DFT results

BaGeF6 (R-3m) | B3LYP | calculated band gap 8.5 eV
AlTiCN (#156), on the lattice of AlWCN | DFT (PBEsol) | calculated minimum direct band gap 0.999 eV
NbRuGa2 intermetallic (#119) | PET-OMat-S (machine-learned potential) | lowest optical-branch frequency at the BZ center (negative for an imaginary mode) 98.35 cm⁻¹
zinc-blende ZnSe | DFT (PBEsol) | calculated minimum direct band gap 1.227 eV; vs experiment: band gap 2.8 eV (cubic)
Zn2SeTe (#115), +3% uniaxial strain along [001] | Stillinger-Weber (force field) | atomic volume 26 A^3/atom
antifluorite Na2Se (Fm-3m), at 2 GPa | GW (G0W0@PBE) | calculated minimum direct band gap 3.896 eV
antifluorite lithium selenide (#225) | vdW-DF-C09 | calculated minimum direct band gap 3.412 eV
K2PtCl6-type rubidium hexachlorozirconate | DFT (r2SCAN) (remark: doubtful) | average electron effective mass 1.96 m_e
AlB2P2As (#119), +1.5% uniaxial strain along [001] | DFT (PBEsol) (remark: without LO-TO splitting) | maximum zone-center phonon frequency (no LO-TO splitting) 690 cm⁻¹
GaBP2 (#115) | PBE+D3 (remark: doubtful: it includes the strain energy of another functional's geometry) | ΔE_mix vs. F-43m BP and F-43m GaP 232.5 meV/atom
antiperovskite potassium auride oxide, -1% biaxial strain in the (001) plane | MACE-MPA-0+D3(BJ) (machine-learned potential) | E_strained − E_unstrained 0.986 meV/atom | mean in-plane stress σ∥ (positive = tensile) -0.587 GPa
hcp Ru (P63/mmc) | DFT (LDA) | atomic volume 13 A^3/atom; vs experiment: volume 13.57 Å³/atom (diffraction)
TiSiC2 (#160), -0.75% biaxial strain in the (0001) plane | DFT (PBE) | calculated band gap 1.2 eV
IrCu intermetallic (#123) | DFT (r2SCAN) | density of states N(E) averaged over approximately EF ± 0.2 eV 1.464 states/eV per atom | ⟨vF⟩ 3.572 10⁵ m/s
LiCdPS4 (I-4) | DFT (PBEsol) | density 2.881 g/cm3 | avg. NN distance rNN 2.170 Å | cell parameter a 5.927 Å | c 9.140 Å | average nearest-neighbor distance at the 4-coordinate Cd site 2.526 Å
Zr3Al (Pm-3m) | PET-OMAD-S (machine-learned potential) | atomic volume 20 A^3/atom; vs experiment: volume 21.18 Å³/atom (diffraction)
α-Ti (P63/mmc) | revPBE | density of states N(E) averaged over approximately EF ± 0.2 eV 1.033 states/eV per atom | ⟨vF⟩ 2.824 10⁵ m/s
YAlN2 (yttrium aluminum nitride) (#156) | DFT (LDA) | average electron effective mass 0.25 m_e
defect chalcopyrite CdAl2S4 (I-4) | DFT (r2SCAN) | atomic volume 23 A^3/atom; vs experiment: volume 22.82 Å³/atom (diffraction)
CuAu-ordered InGaP2 (#115), +1% biaxial strain in the (001) plane | DFT (LDA) | atomic volume 23 A^3/atom
Mo2CGe (#187) | DFT (PBEsol) | lowest optical-branch frequency at the BZ center (negative for an imaginary mode) 184.8 cm⁻¹ | ρph(300 K) in the ab plane 28.22 uOhm cm | ρph(300 K) along c 14.07 uOhm cm | EPC constant λ 0.332 | electron MFP at room temperature 7.253 nm
beta-W-type Nb3In | DFT (PBEsol) | density 8.995 g/cm3 | avg. NN distance rNN 2.706 Å | cell parameter a 5.257 Å | average nearest-neighbor distance at the 12-coordinate In site 2.939 Å; vs experiment: a = 5.303 Å (experimental column of Table I)
Cu3Au-type Pt3Sn, at 12 GPa | PET-OMAD-S (machine-learned potential) | atomic volume 15 A^3/atom; vs experiment: Pt3Sn (Pm-3m) at ambient pressure: volume 16.00 Å³/atom (diffraction)
ZnTe (F-43m), -0.5% biaxial strain in the (001) plane | WC | average electron effective mass 0.08 m_e; vs experiment: unstrained ZnTe (F-43m): electron mass 0.124 m_e (conduction band edge)